crystal	symmetry	case	theory	remark	result	measured
Ba<sub>3</sub>SnNb<sub>2</sub>O<sub>9</sub> (barium tin niobium oxide)	P-3m1, #164	-	r²SCAN	has imaginary modes	lowest phonon frequency ω<sub>min</sub> (imaginary shown as negative) -154 1/cm; ω<sub>max</sub> 777 1/cm; maximum ω<sub>LO</sub>(Γ) 766 1/cm	-
sodium metagallate	Pna2<sub>1</sub>, #33	-	r²SCAN	signs depend on the cell's orientation	Pockels tensor component r<sub>33</sub> (electronic part) 0.09 pm/V; Pockels tensor component r<sub>23</sub> (electronic part) 0.05 pm/V; Pockels tensor component r<sub>42</sub> (electronic part) 0.05 pm/V; Pockels tensor component r<sub>51</sub> (electronic part) 0.09 pm/V; Pockels tensor component r<sub>13</sub> (electronic part) 0.09 pm/V	-
chromium dinitride	P-6m2, #187	-	r²SCAN	-	elastic modulus c<sub>11</sub> 557 GPa; elastic modulus c<sub>12</sub> 170 GPa; elastic modulus c<sub>13</sub> 150 GPa; elastic modulus c<sub>33</sub> 1240 GPa; elastic modulus c<sub>44</sub> 253 GPa	-
2H-tungsten(IV) selenide	-	-	r²SCAN	-	conduction band edge slope dE_c/dT at 300 K with fixed lattice parameters -0.17 meV/K; zero-point shift ΔE<sub>CBM</sub> excluding lattice expansion -22 meV; electron–phonon renormalisation of the conduction band minimum at 300 K with fixed lattice parameters -58 meV	-
Al4SbAs3	P-43m	-	r2SCAN+rVV10 and r2SCAN	-	mean polar LO phonon energy 47 meV	-
KZnBe<sub>3</sub>F<sub>9</sub> (potassium zinc beryllium fluoride)	P-6c2, #188	-	r²SCAN	-	Frohlich constant for electrons 4.39; binding energy of the electron polaron 251 meV; effective mass of the electron polaron 1.9 m0; mean polar LO phonon energy 53 meV	-
Zn<sub>2</sub>TeS	P-4m2, #115	-	r²SCAN	-	ε<sub>s</sub> 10.0	-
TlIn<sub>3</sub>F<sub>10</sub> (thallium indium fluoride)	Pmma, #51	-	r²SCAN	has imaginary modes	high-frequency dielectric constant 2.55; real part of the refractive index 1.60; birefringence 0.005; sub-gap reflectivity R 0.053; α<sub>e</sub> 16.8 Å³ per formula unit; ω<sub>LO</sub>,max 587 1/cm	-
TmPt<sub>2</sub>Sn intermetallic	P6<sub>3</sub>/mmc, #194	-	r²SCAN	-	ω<sub>p</sub> 4.9 eV; root-mean-square Fermi velocity 0.66 ×10⁶ m/s; total density of states at E<sub>F</sub> (spin up + spin down) 0.41 per eV per atom; Eliashberg coupling constant λ 0.32; transport e-ph coupling strength (λ<sub>tr</sub>) 0.33; phonon energy at which the cumulative transport electron-phonon coupling reaches half its total 11 meV	-
CaCu3Ga2Ta2O12	Pn-3	-	r²SCAN	-	1D u<sub>rms</sub>(Ca) at 298 K 0.088 angstrom; 1D u<sub>rms</sub>(Cu) at 298 K 0.067 angstrom; 1D u<sub>rms</sub>(Ga) at 298 K 0.059 angstrom; 1D u<sub>rms</sub>(Ta) at 298 K 0.053 angstrom; 1D u<sub>rms</sub>(O) at 298 K 0.071 angstrom	-
CaAl<sub>2</sub>Si<sub>2</sub> (calcium aluminum silicide)	P-3m1, #164	-	r2SCAN+SOC	The undoped crystal's own electrons and holes change the coefficient by 10 μV/K or more up to 10²⁰ per cm³ at 300 K, up to 10²⁰ at 600 K and up to 10²¹ at 900 K, and the second set's often at heavier doping and lower temperature too. Those values, of which some even have their sign reversed, hang on the overlap, and on giving electrons and holes the same relaxation time. r2SCAN can close a real gap. HSE06 gives these bands no gap	intrinsic carrier concentration at 300 K 2e+20 per cm³; intrinsic carrier concentration at 600 K 2.4e+20 per cm³; intrinsic carrier concentration at 900 K 3e+20 per cm³	-
BiCd<sub>2</sub>O<sub>2</sub>(AsO<sub>4</sub>)	Cmc2<sub>1</sub>, #36	-	r²SCAN	signs depend on the cell's orientation	e<sub>15</sub> 0.00 C/m2; e<sub>24</sub> 0.41 C/m2; e<sub>31</sub> -0.34 C/m2; e<sub>32</sub> -0.78 C/m2; e<sub>33</sub> 0.06 C/m2	-
stannite-type CuZn<sub>2</sub>InSe<sub>4</sub>	-	electron carriers	r2SCAN+SOC	The undoped crystal's own electrons and holes change the coefficient by 10 μV/K or more up to 10¹⁸ per cm³ at 900 K, and the second set's often at heavier doping and lower temperature too. Those values hang on the gap, and on giving electrons and holes the same relaxation time. r2SCAN usually makes a gap too narrow. HSE06 gives these bands a gap of 1.37 eV	Seebeck coefficient (1e+18 cm⁻³ doping, 300 K) -193 uV/K; Seebeck coefficient (1e+19 cm⁻³ doping, 300 K) -64 uV/K	-
MgB<sub>9</sub>N	R-3m, #166	-	r²SCAN	-	mean linear thermal expansivity at 100 K 1.4 10⁻⁶/K; mean linear thermal expansivity at 200 K 2.8 10⁻⁶/K; mean linear thermal expansivity at 300 K 4.3 10⁻⁶/K; mean linear thermal expansivity at 400 K 5.5 10⁻⁶/K; mean linear thermal expansivity at 500 K 6.4 10⁻⁶/K; mean linear thermal expansivity at 700 K 7.4 10⁻⁶/K	-
rock-salt manganous oxide	Fm-3m, #225	-	r2SCAN+U	without LO-TO splitting	ω<sub>max</sub>(Γ) 256 1/cm	highest zone-centre phonon 262.1 cm⁻¹ (rock salt, paramagnetic, 300 K, inelastic neutron scattering)
BaGd2Te4	Pnma	-	r2SCAN+rVV10	-	phonon free energy F<sub>ph</sub>(50 K) 16 meV per atom; phonon free energy F<sub>ph</sub>(100 K) 8 meV per atom; phonon free energy F<sub>ph</sub>(200 K) -24 meV per atom; phonon free energy F<sub>ph</sub>(298 K) -67 meV per atom; phonon free energy F<sub>ph</sub>(600 K) -245 meV per atom; phonon free energy F<sub>ph</sub>(1000 K) -540 meV per atom	-
Ag<sub>2</sub>SiSe<sub>3</sub>	P2<sub>1</sub>/c, #14	-	r2SCAN+SOC	The undoped crystal's own electrons and holes change the coefficient by 10 μV/K or more up to 10¹⁸ per cm³ at 900 K, and the second set's often at heavier doping and lower temperature too. Those values hang on the gap, and on giving electrons and holes the same relaxation time. r2SCAN usually makes a gap too narrow. HSE06 gives these bands a gap of 1.68 eV	intrinsic conductivity per unit relaxation time (σ/τ) along the best-conducting principal axis at T = 900 K 0.0095 ×10¹⁸ per Ω m s; σ/τ (no doping, second principal direction, T = 900 K) 0.0078 ×10¹⁸ per Ω m s; smallest principal value of intrinsic σ/τ at 900 K 0.0076 ×10¹⁸ per Ω m s	-
HgIn<sub>4</sub>As<sub>4</sub>Se	R3m, #160	at 300 K	r2SCAN+rVV10	-	frequency at 50% cumulative lattice thermal conductivity for 100 nm grains 53 1/cm; frequency at 90% cumulative lattice thermal conductivity for 100 nm grains 114 1/cm	-
Ag2Bi2Al2S3Cl8	P-62c	-	r2SCAN+rVV10 and r2SCAN	signs depend on the cell's orientation	e<sub>11</sub> 0.08 C/m2	-
CuC<sub>6</sub>H<sub>8</sub>O<sub>4</sub>·2H<sub>2</sub>O	P-1, #2	-	r2SCAN+rVV10 and HSE06	-	high-frequency dielectric constant 2.61; ionic dielectric constant ε<sub>ion</sub> 1.18; real part of the refractive index 1.61; birefringence 0.168; sub-gap reflectivity R 0.055; α<sub>e</sub> 16.4 Å³ per formula unit	-
IrGe (iridium germanide)	Pnma, #62	-	r²SCAN	-	α<sub>a</sub> (300 K) 10.1 10⁻⁶/K; coefficient of linear thermal expansion (CLTE) parallel to b at 300 K 5.2 10⁻⁶/K; c-axis CTE at 300 K 10.2 10⁻⁶/K	-
MgCdTe<sub>2</sub> (magnesium cadmium telluride)	Cm, #8	at 300 K	r2SCAN+rVV10	-	100 × F<sub>cubic</sub>/F<sub>harmonic</sub> at classical thermal displacements 23; percentage contribution of four-phonon processes to the scattering of heat-carrying phonons 22; percentage of κ<sub>lat</sub> carried by phonon coherences 1	-
In<sub>3</sub>AlO<sub>6</sub> (indium aluminum oxide)	R-3, #148	-	r²SCAN	-	⟨ε<sub>static</sub>⟩ 10.6; mean energy ⟨ħω⟩ of the polar phonon modes 75 meV; mean energy of the phonon modes ⟨E<sub>ph</sub>⟩ 46 meV	-
cubic Ba<sub>2</sub>BiTaO<sub>6</sub>	-	hole carriers	r2SCAN+SOC	-	(PF/τ)_max (300 K) 9.7 ×10¹⁰ W/(m K² s); (PF/τ)_max (600 K) 28 ×10¹⁰ W/(m K² s); (PF/τ)_max (900 K) 55 ×10¹⁰ W/(m K² s)	-